{"formula": "LaNpO5", "sg": "C2/c", "xc": "r²SCAN", "computed least direct gap [eV]": 1.41, "computed band gap with spin-orbit coupling [eV]": 1.04}
{"formula": "PdGa2I4Br2Cl2", "sg": "C2/m", "xc": "r2SCAN+rVV10", "computed least direct gap [eV]": 1.55, "computed band gap with spin-orbit coupling [eV]": 1.50}
{"formula": "Ac₂LaK₃S₆", "sg": "C2/m", "xc": "HSE06", "computed least direct gap [eV]": 3.77, "computed band gap with spin-orbit coupling [eV]": 3.59, "computed least direct gap with spin-orbit coupling [eV]": 3.72}
{"formula": "TlHPO₃", "sg": "P2₁/c", "xc": "HSE06", "computed least direct gap [eV]": 4.51, "computed band gap with spin-orbit coupling [eV]": 4.28, "computed least direct gap with spin-orbit coupling [eV]": 4.30}
{"formula": "GaCuSr₂O₃S", "sg": "P4/nmm", "xc": "HSE06", "computed least direct gap [eV]": 2.06, "computed band gap with spin-orbit coupling [eV]": 2.05, "measured": "band gap 2.43 eV (powder, diffuse reflectance)"}
{"formula": "Au₅Tb₂F₂₁", "sg": "P1̄", "xc": "HSE06", "remark": "4f levels left out", "computed least direct gap [eV]": 4.05, "computed band gap with spin-orbit coupling [eV]": 3.91, "computed least direct gap with spin-orbit coupling [eV]": 3.91}
{"formula": "MnHg₂Te₃", "sg": "P3m1", "xc": "HSE06", "computed least direct gap [eV]": 0.71}
{"formula": "C₅H₈LiNO₄", "sg": "P2₁2₁2₁", "xc": "r2SCAN+rVV10", "computed least direct gap [eV]": 5.19}
{"formula": "GaAg₂BaF₈", "sg": "P1̄", "xc": "HSE06", "computed least direct gap [eV]": 0.81}
{"formula": "Ra2TeF2", "sg": "I4/mmm", "xc": "HSE06", "computed least direct gap [eV]": 3.39, "computed band gap with spin-orbit coupling [eV]": 3.06, "computed least direct gap with spin-orbit coupling [eV]": 3.06}
{"formula": "Zn₂SeO₃F₂", "sg": "Pnma", "xc": "HSE06", "computed least direct gap [eV]": 6.19, "computed band gap with spin-orbit coupling [eV]": 6.18}
{"formula": "Sr₂N₂S", "sg": "C2/c", "xc": "HSE06", "computed least direct gap [eV]": 1.80}
{"formula": "NpRb₂O₃", "sg": "Cmc2₁", "xc": "HSE06", "computed least direct gap [eV]": 3.06}
{"formula": "UCl₂F₂", "sg": "C2/m", "xc": "HSE06", "computed least direct gap [eV]": 3.54}
{"formula": "BaBi(BF4)F6", "sg": "Pnma", "xc": "r²SCAN", "computed least direct gap [eV]": 3.45, "computed band gap with spin-orbit coupling [eV]": 3.48}
{"formula": "Sn₃Zn₂O₈", "sg": "C2/m", "xc": "HSE06", "computed least direct gap [eV]": 3.25, "computed band gap with spin-orbit coupling [eV]": 3.13, "computed least direct gap with spin-orbit coupling [eV]": 3.25}
{"formula": "Bi₂AlLiCs₂", "sg": "Ibam", "xc": "HSE06", "computed least direct gap [eV]": 1.38, "computed band gap with spin-orbit coupling [eV]": 0.68, "computed least direct gap with spin-orbit coupling [eV]": 0.78}
{"formula": "orthorhombic ZrPbO₃", "xc": "HSE06", "computed least direct gap [eV]": 3.85, "computed band gap with spin-orbit coupling [eV]": 3.56, "computed least direct gap with spin-orbit coupling [eV]": 3.56}
{"formula": "V₂NaKO₆", "sg": "C2/c", "xc": "HSE06", "computed least direct gap [eV]": 4.87, "computed band gap with spin-orbit coupling [eV]": 4.87}
{"formula": "ilmenite-type TiZnO₃", "sg": "R3̄", "xc": "HSE06", "computed least direct gap [eV]": 4.79, "computed band gap with spin-orbit coupling [eV]": 4.77, "measured": "band gap 3.1 eV"}
{"formula": "AcTl₃As₂O₆", "sg": "P3̄m1", "xc": "r²SCAN", "computed least direct gap [eV]": 3.08, "computed band gap with spin-orbit coupling [eV]": 2.75}
{"formula": "CsGd2CuTeS3", "sg": "Cmcm", "xc": "HSE06", "computed least direct gap [eV]": 2.32, "computed band gap with spin-orbit coupling [eV]": 2.10}
{"formula": "AcSeO₃Cl", "sg": "Pnma", "xc": "r²SCAN", "computed least direct gap [eV]": 5.28, "computed band gap with spin-orbit coupling [eV]": 5.19}
{"formula": "KYTe₂O₆", "sg": "Pnma", "xc": "HSE06", "computed least direct gap [eV]": 4.23, "computed band gap with spin-orbit coupling [eV]": 4.23, "computed least direct gap with spin-orbit coupling [eV]": 4.23}